compound  space group  lab value  theory  remark  result
Ca2Rh5GaB2  P4/mbm, #127  -  r2SCAN  -  reflectance (450 nm) 39 %; reflectance (550 nm) 48 %; reflectance (633 nm) 47 %; reflectance (650 nm) 47 %
Zr3N2  R-3m, #166  -  r2SCAN  -  bulk modulus 196 GPa
Bi14O16(SO2)(SO4)4  C2, #5  -  HSE06  -  calculated least direct gap 2.20 eV; calculated band gap with spin-orbit coupling 1.63 eV; calculated least direct gap with spin-orbit coupling 1.74 eV
KPbScCl6  P-31c, #163  -  HSE06  -  calculated band gap 5.06 eV
Ba2YZrO6  Fm-3m  -  r2SCAN  -  electrons per atom (filled shells, O 2p) 5.0; band centre from the Fermi level (filled shells, O 2p) -1.39 eV
Ba2InSbO  P21/m  -  r2SCAN+rVV10  -  shear modulus 18.4 GPa; Young's modulus 47.1 GPa; Poisson ratio 0.28; density 5.49 g/cm³; hydrostatic bulk modulus 34.9 GPa; universal anisotropy index 1.4
Ir8PdZnB6  Pmmm  -  r2SCAN  -  absorption of a small sphere in water (400 to 700 nm) 14 μm²/μm³; absorption of a small sphere in water (700 to 1350 nm) 6.6 μm²/μm³
CeRh3B2  P6/mmm, #191  Debye temperature = 432 K (calorimetric, T^3 term of low-temperature specific heat)  r2SCAN  metallic, and in good metals electrons carry most of the heat  bulk over shear modulus 2.08; longitudinal sound speed 6.08 km/s; transverse sound speed 3.29 km/s; mean sound speed 3.67 km/s; Debye temperature 462 K; minimum lattice thermal conductivity 1.3 W/(m K)
Bi5O7(NO3) (pentabismuth heptaoxide nitrate)  P21/c, #14  -  r2SCAN  -  electrons per atom (filled shells, Bi 6s) 1.7; band centre from the valence band top (filled shells, Bi 6s) -7.91 eV; electrons per atom (filled shells, Bi 6p) 1.4; band centre from the valence band top (filled shells, Bi 6p) -3.05 eV; electrons per atom (filled shells, N 2p) 1.8; band centre from the valence band top (filled shells, N 2p) -8.37 eV
SrPdPtIn  R3m, #160  -  r2SCAN  -  absorption of a small sphere in water (400 to 700 nm) 28 μm²/μm³; absorption of a small sphere in water (700 to 1350 nm) 7.4 μm²/μm³
NiPdCuZn  F-43m, #216  -  r2SCAN  -  permittivity at 633 nm (ε1) -9.2; permittivity at 633 nm (ε2) 23
AuBiAs2  C2/m, #12  -  HSE06  -  calculated band gap with spin-orbit coupling 0.00 eV
CsFe2P5O16  Pc, #7  -  r2SCAN+U  -  hole mass (at 5° from c) 24 m_e; hole mass (along b) 24 m_e
ZnC2O4·4H2O  P3121, #152  -  r2SCAN+rVV10  -  bulk over shear modulus 3.74; longitudinal sound speed 3.60 km/s; transverse sound speed 1.60 km/s; mean sound speed 1.80 km/s; Debye temperature 255 K; minimum lattice thermal conductivity 0.85 W/(m K)
Ba2HfS4  Pnma, #62  -  HSE06  -  calculated least direct gap 3.35 eV; calculated band gap with spin-orbit coupling 3.35 eV; calculated least direct gap with spin-orbit coupling 3.35 eV
SnTeS4  P2/m, #10  -  r2SCAN+rVV10  -  electron mass (at 5° from the normal to the bc plane) 0.32 m_e; electron mass (along b) 0.53 m_e; electron mass (at 5° from c) 0.68 m_e
Ba4Au3In  Pmm2, #25  -  r2SCAN  -  volume 35.4 Å³ per atom
Ba2MgPt3Ga4  P-4m2, #115  -  r2SCAN  -  plasma frequency 3.89 eV; rms Fermi velocity 4.52 ×10⁵ m/s; resistivity times mean free path 15.3 ×10⁻¹⁶ Ω m²; lowest plasma frequency 2.91 eV; highest plasma frequency 4.30 eV; resistivity times mean free path along best axis 12.5 ×10⁻¹⁶ Ω m²
DyFeGe2  P21/m, #11  -  r2SCAN  -  largest spin moment within a sphere without 4f moments 1.75 μB
Mg6Rh5Ag  Cmmm, #65  -  r2SCAN  -  interband ε2 (0.5 eV) 58; interband ε2 (0.75 eV) 32; interband ε2 (1 eV) 22; interband ε2 (1.25 eV) 20; interband ε2 (1.5 eV) 20; interband ε2 (2 eV) 16
Ti6CoGa2  P-62m, #189  -  r2SCAN  With all its spins parallel, the crystal lies 16 meV per spin above this order in r2SCAN, which is far less than in the model. So its spins don't follow the model, and none of these values can be relied on  Curie Weiss temperature 2.0 K
Sc4RhPd2  R-3m, #166  -  r2SCAN  -  energy of formation -0.80 eV per atom
Cs2KTmF6  Fm-3m  -  r2SCAN  -  energy of formation -3.64 eV per atom
VCr2Si6  C222, #21  -  r2SCAN  -  net moment 0.11 μB per atom
Mg4Rh2AlSi  P-6m2, #187  -  r2SCAN  -  resistivity times mean free path along worst axis 60.3 ×10⁻¹⁶ Ω m²
EuBi2O4Cl  P4/mmm, #123  -  r2SCAN  -  mean Bader basin volume (Eu) 14.5 Å³; mean Bader basin volume (Bi) 20.1 Å³; mean Bader basin volume (O) 13.3 Å³; mean Bader basin volume (Cl) 28.8 Å³
LiV3O8 (lithium trivanadate)  P21/m, #11  -  HSE06  -  calculated least direct gap 3.33 eV; calculated band gap with spin-orbit coupling 2.97 eV
Y3ZnGa3Ge2  P-62m, #189  -  r2SCAN  -  electrons per atom (filled shells, Ga 4p) 2.3; band centre from the Fermi level (filled shells, Ga 4p) -3.57 eV; electrons per atom (filled shells, Ge 4s) 1.3; band centre from the Fermi level (filled shells, Ge 4s) -8.98 eV; electrons per atom (filled shells, Ge 4p) 2.9; band centre from the Fermi level (filled shells, Ge 4p) -3.02 eV
K2Cr2SnO6  C2/m, #12  -  r2SCAN+U  -  energy of formation -2.14 eV per atom
HTT La2NiO4  -  band gap = 4.0 eV (K2NiF4 type)  HSE06  -  calculated band gap 2.62 eV
Li2HgP4O12  P21/c  -  r2SCAN  -  energy of formation -2.19 eV per atom
Cu4InGe  F-43m, #216  -  r2SCAN  -  unscreened plasma energy of free electrons 6.24 eV; lowest plasmon 13.90 eV; plasmonic quality −ε1/ε2 at 633 nm 0.75; sunlight absorbed by an opaque piece 26 %; daylight through a 10 nm film 19 %; mean interband ε2 from 800 to 2500 nm 72